Calculated properties

Crystal; Case; Functional; Volume [Å³ per atom]; experiment
rock-salt NbC; (110) in-plane biaxial strain of +0.8%; DFT (PBEsol); 11.1; unstrained NbC (Fm-3m): volume 11.16 Å³/atom (diffraction)